When rutile SnO2 [P42/mnm] is calculated with PBE0@PBE, the calculated electronic band gap is 3.5 eV. Experiment gives it a band gap of 3.7 eV (rutile).
We ran GLLB-SC on cubic InP [F-43m] and found that its calculated electronic band gap is 1.5 eV. As measured, InP (F-43m) has a band gap of 1.3 eV (p-type).
When a free-standing 2D crystal of TlH is calculated with DFT-PBE, the calculated electronic band gap is 0.0 eV.
We ran optB88-vdW on ScGe2SbS5 [P3m1] and found that its calculated electronic band gap is 0.8 eV.
We ran DFT (LDA) on a sheet of alpha-SnO [P4/nmm] (2 layers) and found that its calculated electronic band gap is 0.8 eV. Experimentally, SnO (P4/nmm) has an optical gap of 4.2 eV (nanostructure, 1 layer, electron energy-loss onset).
When Sn4Ge3 (001) [C2/m] (12.3 Å film) is calculated with DFT-PBEsol, the calculated electronic band gap is 0.0 eV.
When ordered Zn0.5Cd0.5SeO3 [P2_1/c] is calculated with PBE+D3, the calculated electronic band gap is 3.4 eV.
When a (001)-cut slab of KI (about 11 Å thick, with Na for the outermost K) is calculated with DFT-PBE, the calculated electronic band gap is 3.3 eV.
We ran r²SCAN+D3(BJ) on ordered MoSe1.75S0.25 [R3m] and found that its calculated electronic band gap is 1.0 eV.
We ran DFT-PBEsol on a free-standing 2D crystal of In2GaSb3Te9 (remark: doubtful: the gap is so narrow that the bands may be crossed or inverted) and found that its calculated electronic band gap is 0.1 eV.
When ZrGeO4 [I41/a] is calculated with DFT-PBE, the calculated electronic band gap is 4.0 eV.
When strontianite (SrCO3) [Pnma] is calculated with DFT-HSE06, the calculated electronic band gap is 6.4 eV.